Calculated properties

We ran HSEsol on TaZn7 (Fm-3m) and found that its V/N is 14.7 A^3/atom.
When C8H4N2S2 (P21/c) (pressure: 6 GPa) is calculated with r²SCAN+D3(BJ), the V/N is 9.3 A^3/atom. In the lab, C8H4N2S2 (P21/c) at ambient pressure shows a volume of 11.69 Å³/atom (153 K, diffraction).
When Ti3Cu2AgS8 (R-3m) is calculated with DFT (PBEsol), the V/N is 17.6 A^3/atom.
We ran DFT (PBEsol) on TiV2Mo (Fm-3m) and found that its V/N is 14.2 A^3/atom.
We ran r²SCAN+rVV10 on MoReTe4 (P-6m2) and found that its V/N is 26.1 A^3/atom.
We ran GFN1-xTB (tight binding) on Pb6CdSTe6 (R3m) ((0001) plane strained biaxially by +0.5%) and found that its V/N is 29.0 A^3/atom.
When VCrB2 (C2/m) is calculated with SevenNet-0 (machine-learned potential), the V/N is 8.7 A^3/atom.
We ran DFT-LDA on O (P42/mnm) (pressure: 2 GPa) and found that its V/N is 12.5 A^3/atom.
We ran DFT (PBEsol) on TaTiSi4 (P2/c) ((100) plane strained biaxially by +1.5%) and found that its V/N is 14.4 A^3/atom.
When NbNi4 (R-3m) is calculated with DFT (PBEsol), the V/N is 12.0 A^3/atom.
When WC-type ZrTe is calculated with r²SCAN+D3(BJ)-ATM, the V/N is 23.9 A^3/atom. In the lab, it shows a volume of 23.68 Å³/atom (diffraction).
We ran DFT (PBEsol) on Mn2PdAl3 (P4/mmm) (magnetic moments reversed on every other (100) plane) and found that its V/N is 13.0 A^3/atom.
We ran r²SCAN+D3(BJ) on C12H8AgN5Se3 (C2) and found that its V/N is 12.8 A^3/atom.
We ran rev-vdW-DF2 on AuCl3 (P21/c) and found that its V/N is 26.3 A^3/atom. Measurements on it find a volume of 26.81 Å³/atom (diffraction).
When SnTeS4 (P-1) ((100) plane strained biaxially by +1%) is calculated with SevenNet-l3i5+D3(BJ) (machine-learned potential), the V/N is 23.8 A^3/atom.
We ran hybrid DFT (HSE06) on TeO3 (R-3c) (-1.6% axial strain in the [0001] direction) and found that its V/N is 11.5 A^3/atom. Experiment gives unstrained TeO3 (R-3c) a volume of 11.35 Å³/atom (diffraction).
When Au2CdGeTe4 (Fmm2) is calculated with DFT (PBEsol), the V/N is 30.9 A^3/atom.
When ordered MgGa0.5Al1.5O4 (R3m) ((10-10) plane strained biaxially by -2.4%) is calculated with DFT (r2SCAN), the V/N is 9.3 A^3/atom.
When MgCoO2 (Pmmm) is calculated with SevenNet-l3i5 (machine-learned potential), the V/N is 9.8 A^3/atom.
We ran SevenNet-l3i5 (machine-learned potential) on Li4BaAs2 (R-3m) and found that its V/N is 20.8 A^3/atom.
When EuNi2In2 (C2/m) is calculated with DFT (r2SCAN), the V/N is 20.4 A^3/atom.
We ran MS2 on MgCu2TiS4 (I-4) and found that its V/N is 19.7 A^3/atom.
When Sr2Cu2ZnO2Se2 (I4/mmm) is calculated with DFT-LDA, the V/N is 15.8 A^3/atom.
We ran SG4 on CuSiP2 (I-42d) (-1.2% axial strain in the [100] direction) and found that its V/N is 17.4 A^3/atom.
When Ba2TcO4 (I4/mmm) is calculated with DFT (r2SCAN), the V/N is 15.2 A^3/atom.
We ran SevenNet-0 (machine-learned potential) on CdPbO3 (R-3) and found that its V/N is 14.7 A^3/atom.
When CoPtCu2Al4 (P4mm) is calculated with DFT (r2SCAN) (remark: doubtful: it relaxed to a cell whose proportions differ from the given one's by over 8%), the V/N is 13.0 A^3/atom.
We ran rev-vdW-DF2 on Ge3S4Te2 (P-3m1) and found that its V/N is 22.2 A^3/atom.
We ran MS2 on ordered MgS0.2Se0.8 (Immm) and found that its V/N is 19.7 A^3/atom.
We ran DFT (r2SCAN) on Ti2NbVO8 (P2/m) and found that its V/N is 10.8 A^3/atom.
We ran PET-OMat-S+D3(BJ) (machine-learned potential) on RbVBr6 (F-43m) (+3% axial strain in the [001] direction) and found that its V/N is 33.6 A^3/atom.
When InB4P3Sb2 (R3m) is calculated with vdW-DF2, the V/N is 18.1 A^3/atom.